With r²SCAN, we obtain for In₅N₄P (space group R3m) (under 5 GPa pressure) (remark: without LO-TO splitting) a highest optical phonon frequency at Γ of 595 cm⁻¹.

With r²SCAN, we obtain for CdPbF₆ (space group R3̄) (lattice fixed to that of MgPbF₆) (remark: without LO-TO splitting) a highest optical phonon frequency at Γ of 556 cm⁻¹.

With r²SCAN, we obtain for Ga₈P₅Sb₃ (space group Pm) (remark: without LO-TO splitting) a highest optical phonon frequency at Γ of 372 cm⁻¹.

In experiments on unstrained C (diamond, Fd-3m), the highest zone-centre phonon is 1332 cm⁻¹ (single crystal, Raman). Calculations on C (space group Fd3̄m) (under biaxial strain of +2.4% in the (110) plane) with r²SCAN (remark: without LO-TO splitting) yield a highest optical phonon frequency at Γ of 1305 cm⁻¹.

Experimentally, Si (Fd-3m) at ambient pressure has a highest zone-centre phonon of 521 cm⁻¹ (at room temperature, by Raman spectroscopy). Calculations on Si (space group C2/m) (at 0.5 GPa) with r²SCAN (remark: without LO-TO splitting) yield a highest optical phonon frequency at Γ of 546 cm⁻¹.

Calculations on MgCd₃S₂Se₂ (space group R3m) with PET-OMAD-S (machine-learned potential) (remark: without LO-TO splitting) yield a highest optical phonon frequency at Γ of 354 cm⁻¹.

With GGA-PBEsol, we obtain for Ga₂In₂As₂PSb (space group P2) (remark: without LO-TO splitting) a highest optical phonon frequency at Γ of 305 cm⁻¹.

With r²SCAN, we obtain for CdMg₄S₄Se (space group I4̄m2) (remark: without LO-TO splitting) a highest optical phonon frequency at Γ of 401 cm⁻¹.

With MACE-MPA-0+D3(BJ) (machine-learned potential), we obtain for RbZn₄P₂As (space group P4/mmm) (remark: without LO-TO splitting) a highest optical phonon frequency at Γ of 300 cm⁻¹.

With HSE, we obtain for CsRbHOCl (space group P1) (under biaxial strain of +1.5% in the (001) plane) (remark: without LO-TO splitting) a highest optical phonon frequency at Γ of 3862 cm⁻¹.

Calculations on PtNi2Zn (space group I-4m2) with HSE (remark: without LO-TO splitting) yield a highest optical phonon frequency at Γ of 241 cm⁻¹.

Calculations on Te₂O₃F₂ (space group P1̄) (under biaxial strain of +2% in the (001) plane) with PET-MAD-S 1.6+D3(BJ) (machine-learned potential) (remark: without LO-TO splitting) yield a highest optical phonon frequency at Γ of 736 cm⁻¹.

With MACE-MPA-0 (machine-learned potential), we obtain for Sr₂FeO₂F₂ (space group I4/mmm) (remark: without LO-TO splitting) a highest optical phonon frequency at Γ of 400 cm⁻¹.

Calculations on MgCd₂Hg₂Te₅ (space group R3m) (under biaxial strain of -1% in the (0001) plane) with PET-OMat-S+D3(BJ) (machine-learned potential) (remark: without LO-TO splitting) yield a highest optical phonon frequency at Γ of 266 cm⁻¹.

Calculations on γ-MgH₂ (initial structure: Pbcn) with r²SCAN (remark: without LO-TO splitting) yield a highest optical phonon frequency at Γ of 1507 cm⁻¹.

Calculations on CrMo₃Ru₂ (space group R3̄m) (+2.4% biaxial strain in (112̄0), no Poisson relaxation) with r²SCAN (remark: without LO-TO splitting) yield a highest optical phonon frequency at Γ of 353 cm⁻¹.

Calculations on In2Al2P3Sb (space group Cm) with SevenNet-l3i5 (machine-learned potential) (remark: without LO-TO splitting) yield a highest optical phonon frequency at Γ of 405 cm⁻¹.

With EAM (force field), we obtain for PtAu₃ (space group P4/mmm) (lattice fixed to that of NiAu₃) (remark: without LO-TO splitting) a highest optical phonon frequency at Γ of 153 cm⁻¹.

Calculations on Sc₂GaAl₂N₅ (space group R3̄m) with PET-MAD-S 1.6 (machine-learned potential) (remark: without LO-TO splitting) yield a highest optical phonon frequency at Γ of 749 cm⁻¹.

Calculations on AlCu (space group P6/mmm) with EAM (force field) (remark: without LO-TO splitting) yield a highest optical phonon frequency at Γ of 377 cm⁻¹.

With rVV10, we obtain for GaBr₂I (space group C2/m) (under 2 GPa pressure) (remark: without LO-TO splitting) a highest optical phonon frequency at Γ of 293 cm⁻¹.

Calculations on Ga₂InAs₃ (space group P3m1) with r²SCAN (remark: without LO-TO splitting) yield a highest optical phonon frequency at Γ of 258 cm⁻¹.

With r²SCAN, we obtain for CaCdAsH (space group P63mc) (+1% uniaxial strain along [11-20]) (remark: without LO-TO splitting) a highest optical phonon frequency at Γ of 1358 cm⁻¹.

With HSE06+D3(BJ), we obtain for WSeCl₄ (space group P1̄) (lattice fixed to that of WSCl₄) (remark: without LO-TO splitting) a highest optical phonon frequency at Γ of 397 cm⁻¹.

Calculations on NaICl₆ (space group R3̄) with r²SCAN (remark: without LO-TO splitting) yield a highest optical phonon frequency at Γ of 284 cm⁻¹.

Calculations on InAl₂BSb₄ (space group Amm2) with PET-MAD-S 1.6 (machine-learned potential) (remark: without LO-TO splitting) yield a highest optical phonon frequency at Γ of 467 cm⁻¹.

With GGA-PBEsol, we obtain for ScMo₂Al₄ (space group I4/mmm) (remark: without LO-TO splitting) a highest optical phonon frequency at Γ of 427 cm⁻¹.

Calculations on LuInS₂ (space group R3m) with GGA-PBEsol (remark: without LO-TO splitting) yield a highest optical phonon frequency at Γ of 276 cm⁻¹.

With HSE, we obtain for Sc₂TaNbO₈ (space group P2) (remark: without LO-TO splitting) a highest optical phonon frequency at Γ of 839 cm⁻¹.

Calculations on hcp Ru (under uniaxial strain of -1.5% in the [112̄0] direction) with HSE (remark: without LO-TO splitting) yield a highest optical phonon frequency at Γ of 263 cm⁻¹.

With GGA-PBEsol, we obtain for AgHg2BSe4 (space group I-4) (-0.8% biaxial strain in the (001) plane) (remark: without LO-TO splitting) a highest optical phonon frequency at Γ of 546 cm⁻¹.

Calculations on NbVW (space group I4mm) with r²SCAN (remark: without LO-TO splitting) yield a highest optical phonon frequency at Γ of 264 cm⁻¹.